Simulation summary

## Ta2NbCN2 (space group Cm), Cm order with 67% unlike pairs
PET-OMat-S (machine-learned potential) results
V/N: 11.8 Å3/atom

## Ti<sub>9</sub>ZrGe<sub>6</sub> (space group Amm2), biaxially strained by -0.8% in the (010) plane
DFT-PBE results
V/N: 16.4 Å3/atom

## MoRuSe2Te2 (space group P2/m), at 2 GPa
DFT-PBE results
V/N: 21.4 Å3/atom

## BiTlCs<sub>2</sub>F<sub>6</sub> (space group Fm-3m)
PET-OMat-S (machine-learned potential) results
V/N: 24.6 Å3/atom
measured: volume 23.01 Å³/atom (diffraction)

## Sn<sub>6</sub>S<sub>5</sub>Se (space group P-3m1)
DFT (LDA) results
V/N: 23.5 Å3/atom

## YLuO3 (space group P-3m1), +1% biaxial strain in the (0001) plane
PET-MAD-S 1.6 (machine-learned potential) results
V/N: 13.2 Å3/atom

## SiGe<sub>5</sub>N<sub>8</sub> (space group Pm)
DFT-PBE results
V/N: 12.6 Å3/atom

## TiGeO<sub>4</sub> (space group P2<sub>1</sub>/c)
DFT-PBE results
V/N: 10.2 Å3/atom